First-principles data

| crystal | space group | case | method | remark | result | experimental value |
|---|---|---|---|---|---|---|
| CsCl-type AlCo | - | - | r²SCAN | doubtful: it includes the strain energy of another functional's geometry | energy relative to the Cm structure -259.2 meV/atom | - |
| Be2BiI | P3m1, trigonal | - | PBE+D3(BJ) | without LO-TO splitting | highest zone-center phonon 495 cm⁻¹ | - |
| KLiNb2O6 | R32 | - | GGA-PBEsol | - | hole mass (harmonic mean over directions) 2.009 m_e | - |
| ordered In0.5Ga0.5O | - | isolated sheet | WC | - | calculated smallest direct gap 1.424 eV | - |
| Mo2W | P-3m1, trigonal | - | GGA-PBE | - | lattice constant a 4.486 Å; lattice constant c 2.744 Å; density 13.05 g/cm³; mean distance to the nearest neighbour 2.743 Å | - |
| Sc2AsPO8 | I-4m2 | +1% uniaxial strain along [100] | GGA-PBE | - | calculated smallest direct gap 3.893 eV | - |
| BInN2 | R-3m, rhombohedral | - | DFT-LDA | doubtful: it includes the strain energy of another functional's geometry | formation energy 0.35 eV per atom | - |
| Co3O4 | Fd-3m | - | GGA-PBEsol | not the ground state | volume 9.1 Å³ per atom | volume = 9.43 Å³/atom (301 K, diffraction) |